Calculations on orthorhombic Al3InN4 [Amm2, no. 38] with HISS yield a calculated minimum direct band gap of 3.995 eV.
With DSH, we obtain for trigonal PdKCsC2 [P3m1, no. 156] a calculated minimum direct band gap of 3.410 eV.
With HSE12s, we obtain for tetragonal B5N4P [I-4, no. 82] a calculated minimum direct band gap of 4.968 eV.
With HSE06 hybrid DFT, we obtain for rhombohedral Li2KSb [R3m, no. 160] a calculated minimum direct band gap of 0.988 eV.
Calculations on tetragonal PbCaTe2 [P4/mmm, no. 123] with HSE06 hybrid DFT yield a calculated minimum direct band gap of 1.421 eV.
Experiment gives unstrained MgO (Fm-3m) a band gap of 7.8 eV. With AM05, we obtain for cubic magnesium oxide [Fm-3m, no. 225] (+1% uniaxial strain along [001]) a calculated minimum direct band gap of 4.765 eV.
With r2SCAN meta-GGA, we obtain for cubic Al2PdF6 [Fm-3m, no. 225] a calculated minimum direct band gap of 0.527 eV.
In the lab, BaO (NaCl type, Fm-3m) shows a smallest direct gap of 3.98 eV (single crystal, 2 K, direct gap at X point). Calculations on hexagonal barium oxide [P63/m, no. 176] with HSE06 hybrid DFT yield a calculated minimum direct band gap of 2.612 eV.